Compound, Symmetry, Method, Atomic volume [Å³ per atom], experiment
PaO₂F, P3m1, DFT-r2SCAN, 14.3, -
Y-Co-Ni compound Y₂Co₅Ni₁₂, R-3m, DFT-r2SCAN, 12.4, -
AgCuZnF6, P-31c, DFT-r2SCAN, 12.9, -
thallium yttrium actinium sulfide (Tl₃YAc₂S₆), C2/m, r²SCAN+rVV10, 29.1, -
zirconium manganese germanide (ZrMnGe₂), P4/nmm, DFT-r2SCAN, 17.2, -
Zr-Pd compound ZrPd₂, I4/mmm, DFT-r2SCAN, 17.2, -
AgTeSe2, I4mm, DFT-r2SCAN, 24.3, -
Sc4NiPt2Zn, R-3m, DFT-r2SCAN, 17.3, -
K5AgO, C2/c, DFT-r2SCAN, 43.1, -
BaPdCu2, R3m, DFT-r2SCAN, 22.2, -
CrVO4-type VPO₄, Cmcm, r²SCAN+U, 10.8, volume = 10.65 Å³/atom (diffraction)
scandium magnesium germanide (ScMgGe), P-62m, DFT-r2SCAN, 19.6, -
C₇H₇NS₄W, P-1, r²SCAN+rVV10, 12.8, "volume = 13.30 Å³/atom (296 K, diffraction)"
platinum copper germanide (Pt₄Cu₅Ge), P-1, DFT-r2SCAN, 13.4, -
Ba-Pt-Al compound Ba₂Pt₂Al, R-3m, r²SCAN+rVV10, 31.7, -
chromium iridium aluminum boride (Cr₂IrAl₂B₂), Cmmm, DFT-r2SCAN, 10.5, -
lanthanum tin telluride (LaSn₂Te₄), Cmcm, r²SCAN+rVV10, 33.2, -
Ag5ZnGa2, Immm, DFT-r2SCAN, 17.2, -
Ba-Ir-Sn compound Ba₃Ir₄Sn₁₆, I4/mmm, DFT-r2SCAN, 27.4, -
Pd-Cu compound Pd₂Cu, I4/mmm, DFT-r2SCAN, 13.8, -
cerium osmium phosphide (CeOsP₂), R-3m, DFT-r2SCAN, 17.5, -
rhodium bismuth hydride (Rh₃BiH), Pm-3m, DFT-r2SCAN, 13.2, -
iron aluminum silicide (Fe₂AlSi), P4/mmm, DFT-r2SCAN, 10.8, -
palladium indium antimonide (Pd₉In₂Sb), P4/mmm, DFT-r2SCAN, 16.1, -